Calculated properties

- Rb₃ReO₅ [P2₁, #4]: r2SCAN0 calculated least direct gap 5.39 eV, density 4.46 g/cm³, energy above competing phases 36 meV/atom
- YIrH6 [P3221]: HSE06 calculated least direct gap 4.03 eV
- Sn₂As₂S₅ [P3̄m1, #164]: r2SCAN calculated least direct gap 0.50 eV
- aluminium orthoborate [C2/c, #15]: HSE06 calculated least direct gap 6.90 eV
- NiRhTeO6 [P42nm]: r2SCAN+U calculated least direct gap 0.23 eV
- PbLa2Se4 [I-42d]: HSEsol calculated least direct gap 2.47 eV, calculated band gap with spin-orbit coupling 2.10 eV, density 7.24 g/cm³, energy above competing phases 8 meV/atom; vs expt.: PbLa2Se4 (I-43d): band gap 1.26 eV (p-type)
- PbB₂O₃F₂ [P31m, #157]: HSE06 calculated least direct gap 6.93 eV
- zinc-blende aluminum monophosphide [F4̄3m, #216]: HSE06 calculated least direct gap 4.16 eV, density 2.34 g/cm³, energy above competing phases -567 meV/atom; vs expt.: smallest direct gap 3.62 eV, density 2.4 g/cm³ (cubic, 300 K)
- Mg₂ZnS₃ [I4̄m2, #119]: HSE06 calculated least direct gap 3.99 eV, density 2.67 g/cm³, energy above competing phases 23 meV/atom
- LiPd₄O₅ [P4₂/m, #84]: r2SCAN calculated least direct gap 0.18 eV
- Mg2AlO2(BO3) [Pbam]: HSE06 calculated least direct gap 7.29 eV
- zinc-blende MnSe [F-43m]: HSE06 calculated least direct gap 3.26 eV; vs expt.: MnSe (F-43m): band gap 3.4 eV (film)
- Ba₃PdO₄ [Pnma, #62]: HSE06 calculated least direct gap 3.56 eV, calculated band gap with spin-orbit coupling 3.51 eV
- Tl₂GeTe₃ [P2₁/c, #14]: HSE06 calculated least direct gap 0.81 eV
- AgGaTe2 [I-42d]: HSE06 calculated least direct gap 1.25 eV, calculated band gap with spin-orbit coupling 1.02 eV; vs expt.: band gap 1.32 eV (chalcopyrite, 298 K, direct), band gap 1.32 eV
- KUS₂ [R3̄m, #166]: HSE06 calculated least direct gap 0.49 eV